Calculated properties

r²SCAN+D3(BJ) predicts that epsilon-indium monoselenide (remark: without LO-TO splitting) has a highest zone-center phonon frequency of 229 cm-1. Experiment gives InSe (P-6m2) a highest zone-centre phonon of 226 cm⁻¹ (Raman scattering).

r²SCAN gives ScMnAsO (P4/nmm) (-0.5% biaxial strain in the (001) plane) (remark: without LO-TO splitting) a highest zone-center phonon frequency of 522 cm-1.

PET-OMat-S (machine-learned potential) gives K$_6$S$_2$Se (I4/mmm) (remark: without LO-TO splitting) a highest zone-center phonon frequency of 195 cm-1.

PET-OMat-S (machine-learned potential) gives B2 cobalt aluminide (remark: without LO-TO splitting) a highest zone-center phonon frequency of 326 cm-1.

HSE06 predicts that GaAlBN3 (Imm2) (remark: without LO-TO splitting) has a highest zone-center phonon frequency of 998 cm-1.

rVV10 predicts that CuAu-ordered CuAlSe2 (P-4m2) (remark: without LO-TO splitting) has a highest zone-center phonon frequency of 353 cm-1.

LDA predicts that In2As2STe5 (R3m) (remark: without LO-TO splitting) has a highest zone-center phonon frequency of 224 cm-1.

r²SCAN predicts that CaYIr$_4$ (F$\bar{4}$3m) (+1% biaxial strain in the (001) plane) (remark: without LO-TO splitting) has a highest zone-center phonon frequency of 228 cm-1.

PBEsol predicts that B2 PdIn (-0.8% uniaxial strain along [110]) (remark: without LO-TO splitting) has a highest zone-center phonon frequency of 149 cm-1.

PBEsol gives infinite-layer LaNiO$_2$ (-0.8% biaxial strain in the (001) plane) (remark: without LO-TO splitting) a highest zone-center phonon frequency of 577 cm-1.

PBEsol predicts that InAlO$_3$ (R3m) (at 6 GPa) (remark: without LO-TO splitting) has a highest zone-center phonon frequency of 676 cm-1.

r²SCAN predicts that YCd$_2$SbO$_6$ (R3) (+0.75% shear strain between [0001] and [11-20]) (remark: without LO-TO splitting) has a highest zone-center phonon frequency of 711 cm-1.

PBEsol gives Ag$_2$CuAl$_3$ (P$\bar{3}$m1) (remark: without LO-TO splitting) a highest zone-center phonon frequency of 280 cm-1.

PBEsol gives Si$_6$CSn$_2$Ge$_3$ (C2) (-0.8% biaxial strain in the (001) plane) (remark: without LO-TO splitting) a highest zone-center phonon frequency of 680 cm-1.

MACE-MPA-0 (machine-learned potential) predicts that Hf2NbRh6Zn3 (Immm) (-0.75% uniaxial strain along [010]) (remark: without LO-TO splitting) has a highest zone-center phonon frequency of 205 cm-1.

MACE-MPA-0 (machine-learned potential) gives Ni$_2$Al (Cmc2$_1$) (remark: without LO-TO splitting) a highest zone-center phonon frequency of 344 cm-1.